Calculations on ZrGeO4 (space group Cm) (on the lattice of TiGeO4) with HSE yield a calculated E_g^dir of 5.787 eV.

With GLLB-SC, we obtain for Pb3CdSeTe3 (space group Cm) (+3% biaxial strain in the (001) plane, other dimensions held) an electron effective mass of 0.24 m0.

Calculations on intermetallic CaY3Ga8 (space group R3m) with PET-OMAD-S (machine-learned potential) yield a lowest zone-centre optic mode frequency (negative when imaginary) of 77.32 1/cm.

Calculations on intermetallic YUBi2 (space group P4/mmm) with LDA (VWN) yield a near-Fermi-level density of states (DOS, window half-width ≈ 0.2 eV) of 2.614 states/eV per atom, a mean Fermi velocity ⟨v_F⟩ of 0.826 10⁵ m/s, a spin polarization near the Fermi level of 90.01 % and a maximum atom-resolved spin moment of 2.340 μB.

Calculations on Ge4STe3 (space group R3m) (+1% biaxial strain in the (0001) plane, other dimensions held) with HSE yield a calculated E_gap of 0.5 eV.

Calculations on intermetallic Nb3W6Ta2Mo (space group Immm) with r²SCAN yield a lattice parameter along the a axis of 4.544 Å, a cell parameter along the b axis of 9.092 Å, a length of lattice vector c of 9.630 Å, a calculated density of 15.36 g/cm3, a mean distance to the closest neighbouring atom of 2.769 Å and a shortest Nb–neighbor distance in the first coordination shell of 2.761 Å.

Calculations on intermetallic HfTiNi (space group Pnma) with OFR2 yield an E_form of -0.3 eV atom⁻¹.

With GW (G₀W₀@HSE06), we obtain for CdIn2GeP4 (space group I-42m) a calculated E_g^dir of 1.708 eV.

Calculations on C6H16O14 (space group P-1) (-1.5% biaxial strain in the (001) plane) with HSE06+D3(BJ) yield an electron effective mass of 0.67 m0.

Calculations on lanthanum silver gold oxide (La6AgAuO12) (space group C2/m) (-4.5% biaxial strain in the (001) plane) with GGA-PBEsol yield an atomic volume of 15 Å³ per atom.

With PET-OMat-S (machine-learned potential), we obtain for intermetallic InBi (space group P4/nmm) (-3.6% biaxial strain in the (100) plane) an atomic volume of 31 Å³ per atom. In experiments on unstrained InBi (P4/nmm), the volume is 29.88 Å³/atom (diffraction).

Calculations on rock-salt RbF (space group Fm-3m) (-1% uniaxial strain along [110]) with GW (G₀W₀@PBEsol) yield a calculated E_g^dir of 9.193 eV. Experimentally, unstrained RbF (cubic NaCl, Fm-3m) has a band gap of 10.0 eV.

With GGA-PBEsol, we obtain for gallium aluminum phosphide (GaAl2P3) (space group Cc) (+2% uniaxial strain along [100], other dimensions held) a hole effective mass m_h* harmonically averaged over directions of 0.301 m0, a strain energy E_s of 3.840 meV per atom and an axial stress under uniaxial loading (tensile positive) of 3.077 GPa.

With GGA-PBEsol, we obtain for Cd3Zn2Se2Te3 (space group R3m) an E_form of -0.5 eV atom⁻¹.

Calculations on AgFeBr2I2 (space group C2) with GGA-PBEsol yield a net magnetization of 0.0 μB/atom.

Calculations on C4H8N2OS (space group P21/c) (at 2 GPa) with HSE06+D3(BJ) yield a calculated E_g^dir of 4.039 eV.